{"formula": "B2Co2GdRu", "sg": "Cmmm", "xc": "r2SCAN", "volume [Å³ per atom]": 12}
{"formula": "BaNiO2", "sg": "Pmmm", "xc": "r2SCAN+U", "volume [Å³ per atom]": 15, "measured": "BaNiO2 (Cmcm): volume = 15.66 Å³/atom (diffraction)"}
{"formula": "IrMoOs2", "sg": "Cmcm", "xc": "PBE", "volume [Å³ per atom]": 15}
{"formula": "BaGaZn", "sg": "Pmma", "xc": "r2SCAN", "volume [Å³ per atom]": 29}
{"formula": "C3CuHgKN3", "sg": "R-3m", "xc": "r2SCAN+rVV10", "volume [Å³ per atom]": 18}
{"formula": "H2MgO8S2", "sg": "P2_1/c", "xc": "HSE06+D3", "volume [Å³ per atom]": 11}
{"formula": "KLuCdF6", "sg": "P-6", "xc": "r2SCAN", "volume [Å³ per atom]": 13}
{"formula": "Pb(OH)3", "sg": "P1", "xc": "r2SCAN", "volume [Å³ per atom]": 10}
{"formula": "ordered Mg1.5Zn1.5N2", "sg": "Pmc2_1", "xc": "HSE06", "volume [Å³ per atom]": 12}
{"formula": "As7Rb3", "sg": "Cm", "xc": "HSEsol", "volume [Å³ per atom]": 36, "measured": "As7Rb3 (P21/c): volume = 33.38 Å³/atom (diffraction)"}
{"formula": "Lu3N4Ta", "sg": "Pm-3m", "xc": "r2SCAN", "volume [Å³ per atom]": 12}
{"formula": "Ba3Mn2Fe2O8", "sg": "P-4", "xc": "r2SCAN", "volume [Å³ per atom]": 17}